DFT results

Formula & Symmetry & Theory & Remark & Bulk modulus [GPa] & measured \\
\hline
Si$_3$GeTe$_4$I$_4$ & P1 & rVV10 & doubtful: it relaxed to a cell whose proportions differ from the given one's by over 8% & 20 & - \\
Ba2ZnTeO6 & Fm-3m & DFT (PBEsol) & - & 132 & Ba2ZnTeO6 (12-layer polytype, R-3m): bulk modulus 108 GPa (powder, synchrotron X-ray diffraction in a diamond anvil cell with neon) \\
AuNiY$_2$C & P4/mmm & DFT (PBEsol) & - & 121 & - \\
Ir$_2$Zr$_2$Ca & I4/mmm & DFT (PBEsol) & - & 127 & - \\
Cd₂Zn₂STeSe₂ & Amm2 & DFT (PBEsol) & - & 56 & - \\
AlPt$_2$Ni$_2$ & C2/m & DFT (PBEsol) & - & 229 & - \\
Ag2HfSe3 & Imm2 & MACE-MPA-0 (machine-learned potential) & - & 37 & - \\
SnAuAgO$_2$ & C2/c & MACE-MPA-0 (machine-learned potential) & - & 35 & - \\
Zn$_2$Li$_2$RbCsS$_4$ & C2 & DFT (PBEsol) & - & 36 & - \\
NbHfAsP & P$\bar{6}$m2 & MACE-MPA-0 (machine-learned potential) & - & 147 & - \\
Cu$_6$ZnMg$_2$Ba$_3$ & C2/m & DFT (PBEsol) & - & 43 & - \\
IrPTe & P213 & DFT-LDA & - & 189 & - \\
LaFeF6 & Fm-3m & DFT (PBEsol) & - & 80 & - \\
ZrLiNaF$_6$ & P312 & hybrid DFT (HSE06) & - & 31 & - \\
MoCr$_3$W$_2$ & Amm2 & DFT (PBEsol) & - & 289 & - \\
SnNiRhHf & F$\bar{4}$3m & DFT (PBEsol) & - & 184 & - \\